Calculated properties

crystal & symmetry & case & measured & method & remark & result \\
\hline
CdSnO₂ & - & nanosheet & - & PBEsol & - & computed band gap 1.4 eV \\
tetragonal Mn₂PtO₆ & P4₂/mnm, No. 136 & - & - & PBE+U & - & largest spin moment on one atom 3.440 μB \\
MnP-type CrP & - & (001) plane strained biaxially by +0.75% & - & PBE & - & density of states within about 0.2 eV of the Fermi level 0.807 states/eV per atom \\
tetragonal ordered Cd₀.₅Hg₀.₅Te & P4̄m2, No. 115 & P = 2 GPa & - & PBEsol & - & change in volume -4.224 % \\
orthorhombic ordered Hf₀.₅Ti₀.₅O₂ & Pmn2₁, No. 31 & P = 4 GPa & - & PBE & - & hole mass (harmonic mean over directions) 2.026 m_e \\
cubic Mg₄HfN₄ & P4̄3m, No. 215 & - & - & PET-MAD-S 1.6 (machine-learned potential) & - & energy of formation -1.0 eV/atom \\
monoclinic Fe₇Pt₄Ni₃ & Pm, No. 6 & - & - & TPSS & - & density of states within about 0.4 eV of the Fermi level 0.690 states/eV per atom; spin polarisation near the Fermi level -36.89 %; largest spin moment on one atom 2.809 μB \\
monoclinic Ti₆CN₅ & C2/m, No. 12 & ε_biax = +2% in the (100) plane, all other strains zero & - & MACE-MPA-0 (machine-learned potential) & - & energy relative to the unstrained cell 14.72 meV/atom; mean in-plane stress, positive in tension 11.80 GPa \\
hexagonal Co₄GeTi & P6̄m2, No. 187 & - & - & SevenNet-l3i5 (machine-learned potential) & - & volume 12 Å³/atom \\
hexagonal MgSnSSe & P6̄m2, No. 187 & - & - & rev-vdW-DF2 & - & lattice constant a 4.054 Å; lattice constant c 17.54 Å; density 3.380 g/cm³; mean distance to the nearest neighbour 2.562 Å; shortest distance from Mg to its first shell of neighbours 2.347 Å; longest distance from Mg to its first shell of neighbours 2.347 Å \\
tetragonal Pb₂ZrTiO₆ & P4/mmm, No. 123 & - & - & PBEsol & without LO-TO splitting & top optical phonon 740 cm-1 \\
SnGeSi2O8 & C2 & -1.6% uniaxial strain along [100] & - & r2SCAN & - & volume 15 Å³/atom \\
orthorhombic WRuP₂ & Pmn2₁, No. 31 & sheared by +4.5% between the [100] and [001] axes & - & PBEsol & - & density of states within about 0.2 eV of the Fermi level 0.612 states/eV per atom; energy relative to the unstrained cell 10.12 meV/atom; shear stress 5.254 GPa \\
trigonal WMoSe₃Te & P3m1, No. 156 & ε_[112̄0] = -1.5%, uniaxial & - & PBEsol & - & computed smallest direct gap 0.983 eV \\
orthorhombic TaTi₂PdSi₄ & Pmmm, No. 47 & P = 5 GPa & - & PBEsol & - & longest distance from Si to its first shell of neighbours 2.827 Å; change in volume -2.999 % \\
NaCl-type LuSe & - & - & - & PET-OMAD-S (machine-learned potential) & - & elastic constant C11 154.6 GPa; elastic constant C12 15.69 GPa; elastic constant C44 -15.77 GPa \\
trigonal ordered InTe₀.₅Se₀.₅ & P3m1, No. 156 & - & - & rev-vdW-DF2 & - & elastic constant C44 9.51 GPa; Poisson's ratio (Hill average) 0.268 \\
orthorhombic Mg₃PAs & Cmme, No. 67 & - & - & PET-MAD-S 1.6 (machine-learned potential) & without LO-TO splitting & top optical phonon 380 cm-1 \\
monoclinic Y₄P₃F₃ & P2/m, No. 10 & - & - & SevenNet-0 (machine-learned potential) & - & bulk modulus 72 GPa \\
Pt & - & - & shear modulus 61 GPa (fcc, commercial purity), Young's modulus 170 GPa (fcc, 293 K), C11 347 GPa (cubic, single crystal, 298 K), C12 250.7 GPa (cubic, single crystal) & LDA & - & density of states within about 0.2 eV of the Fermi level 1.735 states/eV per atom; mean Fermi velocity 4.513 10⁵ m/s; shear modulus (Hill average) 75.64 GPa; Young's modulus (Hill average) 209.9 GPa; elastic constant C11 387.8 GPa; elastic constant C12 273.1 GPa \\
Cd3HgZn2S6 & Cm & - & - & LDA & - & computed smallest direct gap 0.710 eV \\
orthorhombic HfSnO₄ & Cmmm, No. 65 & ε_[100] = -1.2%, uniaxial & - & PET-OMAD-S (machine-learned potential) & - & energy relative to the unstrained cell 1.855 meV/atom; uniaxial stress, positive in tension -4.059 GPa \\
t-Te & - & ε_[112̄0] = -0.8%, uniaxial & unstrained Te (P3221): highest zone-centre phonon 142 cm⁻¹ (Raman) & PBEsol+D3 & without LO-TO splitting & top optical phonon 130 cm-1 \\
orthorhombic Ni₃Cu₃Sn₂ & Amm2, No. 38 & - & - & MACE-MPA-0 (machine-learned potential) & without LO-TO splitting & top optical phonon 217 cm-1 \\
monoclinic HfPdTe₄ & P2/m, No. 10 & - & - & r²SCAN+rVV10 & - & computed band gap 0.0 eV \\
rhombohedral ordered Hf₀.₇₅Ti₀.₂₅N & R3̄m, No. 166 & - & - & LDA & - & volume 11 Å³/atom \\
cubic LaB₆ & Pm3̄m, No. 221 & ε_[001] = +1.5%, uniaxial & unstrained LaB6 (Pm-3m): volume 10.26 Å³/atom (diffraction) & PBEsol & - & volume 10 Å³/atom \\
tetragonal In₂GaBAs₄ & I4̄, No. 82 & (100) plane strained biaxially by +2% & - & PBEsol & - & volume 23 Å³/atom \\
NbTa3P4 & Pm & +2.4% uniaxial strain along [100], other dimensions held & - & PBEsol & - & computed band gap 0.0 eV \\
orthorhombic HgSO₄ & Pmn2₁, No. 31 & - & - & PBE & - & mean electron mass 0.36 m_e \\
rock-salt CaTe & Fm3̄m, No. 225 & - & optical gap 4.1 eV & PBEsol & - & computed band gap 1.5 eV \\
rhombohedral MgNiFe₄O₈ & R3m, No. 160 & (0001) plane strained biaxially by -1.6% & MgNiFe4O8 (alloy, Fd-3m): band gap 1.85 eV (nanostructure, diffuse reflectance) & BLYP & not the ground state & computed band gap 0.0 eV \\